hcp cadmium, 8 GPa / DFT (PBEsol) / theoretical band gap: 0.00 eV [observed: Cd (P63/mmc) at ambient pressure: band gap = 0 eV (a metal, no gap)]
cubic Ca2O6SiTi (Fm-3m), (001) plane strained biaxially by +3% / PET-OMat-S (machine-learned potential) / energy relative to the unstrained cell: 19.58 meV/atom / mean in-plane stress, positive in tension: 9.423 GPa
orthorhombic Ge7Sn (Amm2) / DFT (PBEsol) (remark: doubtful) / density of states within about 0.2 eV of the Fermi level: 0.044 states/eV per atom
monoclinic AsNi2PSe6 (Cm), (001) plane strained biaxially by -1.2% / DFT (LDA) / theoretical band gap: 0.00 eV
rhombohedral CoNNi3 (R3m) / DFT (LDA) (remark: doubtful: it includes the strain energy of another functional's geometry) / formation energy: 0.09 eV/atom
hexagonal BO3PSr3 (P63/mmc) / optB86b-vdW (remark: doubtful: it includes the strain energy of another functional's geometry) / formation energy: -2.51 eV/atom
1T-tantalum diselenide (P-3m1), (0001) plane strained biaxially by +1% / DFT (LDA) / density of states within about 0.2 eV of the Fermi level: 0.496 states/eV per atom / mean Fermi velocity: 5.570 10⁵ m/s / energy relative to the unstrained cell: 2.084 meV/atom / mean in-plane stress, positive in tension: 1.703 GPa
trigonal Mo2Se6Ti (P-3m1) / optB88-vdW / density of states within about 0.2 eV of the Fermi level: 0.440 states/eV per atom
GaInSe2, two-dimensional (2D) nanosheet, +2% uniaxial strain along the shortest lattice vector, other dimensions fixed / DFT (PBEsol) / theoretical smallest direct gap: 1.538 eV
tetragonal In4Ni (I4/mmm) / DFT (r2SCAN) / theoretical band gap: 0.00 eV
RuCu3 (P4/mmm), +4.5% shear strain between [110] and [001] / DFT (PBE) / theoretical band gap: 0.00 eV
orthorhombic MgO2Zn (Pmc21) / revPBE+D3(BJ)+U / volume: 11.4 Å³/atom
A15-type GeV3 / DFT (LDA) / volume: 12.7 Å³/atom [observed: volume = 13.69 Å³/atom (diffraction)]
rhombohedral N2TiZr (R-3m), at the lattice parameters of ZrMoN2 / SCAN / density of states within about 0.2 eV of the Fermi level: 0.399 states/eV per atom / mean Fermi velocity: 6.515 10⁵ m/s
Hf4Zr2CS5 (Cm) / DFT (PBE) / volume: 16.9 Å³/atom
monoclinic IrMo4Nb2Pt (Pm), uniaxial strain ε = -1.6% along [010] / DFT (PBEsol) / density of states within about 0.2 eV of the Fermi level: 1.094 states/eV per atom
tetragonal C5Mo2NbV2 (I4/mmm) / DFT (r2SCAN) (remark: doubtful: it includes the strain energy of another functional's geometry) / formation energy: -0.32 eV/atom
2H-tungsten diselenide, uniaxial strain ε = +1% along [11-20] / DFT (LDA) / energy relative to the unstrained cell: 1.218 meV/atom / uniaxial stress, positive in tension: 1.965 GPa
NaLiMo2O4 (C2/m) / DFT (PBEsol) (remark: doubtful) / density of states within about 0.2 eV of the Fermi level: 0.113 states/eV per atom
tetragonal AuGa2 (I4/mcm) / DFT (PBE) / volume: 18.7 Å³/atom [observed: AuGa2 (Fm-3m): volume = 18.57 Å³/atom (diffraction)]
orthorhombic AsIn3P2 (C2221) / DFT (LDA) (remark: doubtful: it includes the strain energy of another functional's geometry) / energy relative to the C222 order: -1.121 meV/atom
tetragonal Al5As4Sb (I-4m2), +1% (001) biaxial strain, out-of-plane dimension fixed / DFT (PBEsol) (remark: without LO-TO splitting) / highest zone-center phonon: 365 cm-1
trigonal AlGa5N6 (P31m), (0001) plane strained biaxially by +3% / PET-OMat-S (machine-learned potential) / energy relative to the unstrained cell: 25.19 meV/atom / mean in-plane stress, positive in tension: 10.86 GPa
tetragonal HfMnO6Sr2 (P4/mmm) / DFT (PBE) (remark: not the ground state; doubtful) / density of states within about 0.2 eV of the Fermi level: 0.146 states/eV per atom / spin polarisation near the Fermi level: 80.67 %
monoclinic Cd3PbS2Se2 (Cm), (100) plane strained biaxially by +1% / DFT (PBEsol) (remark: doubtful) / hole mass (harmonic mean over directions): 0.753 m_e
hexagonal AlB5N6 (P-62m), (0001) plane strained biaxially by +4.5% / hybrid DFT (HSE06) / theoretical smallest direct gap: 4.358 eV
Pb4HgSnS6 (P-3m1) / DFT (PBE) / volume: 25.7 Å³/atom
orthorhombic AgMo (Cmmm), uniaxial strain ε = -1.5% along [100] / DFT (PBEsol) / density of states within about 0.2 eV of the Fermi level: 0.664 states/eV per atom / mean Fermi velocity: 5.646 10⁵ m/s
AuNi3 (Pm-3m) / DFT (PBE) (remark: doubtful) / density of states within about 0.2 eV of the Fermi level: 1.687 states/eV per atom
trigonal AlInN2 (P3m1), (0001) plane strained biaxially by +1.5% / PET-OMat-S (machine-learned potential) / energy relative to the unstrained cell: 5.202 meV/atom / mean in-plane stress, positive in tension: 4.111 GPa
trigonal ClGaInSb (P3m1), 1 GPa / rev-vdW-DF2 / lattice constant a: 3.597 Å / lattice constant c: 19.62 Å / density: 5.161 g/cm³ / mean distance to the nearest neighbour: 2.739 Å / shortest distance from Cl to its first shell of neighbours: 2.649 Å / longest distance from Cl to its first shell of neighbours: 2.820 Å
trigonal MgO3Zn2 (P3m1), 12 GPa / HSE06@PBE / theoretical smallest direct gap: 3.284 eV [observed: MgO3Zn2 (alloy, P63mc): band gap = 3.99 eV (film, optical transmission)]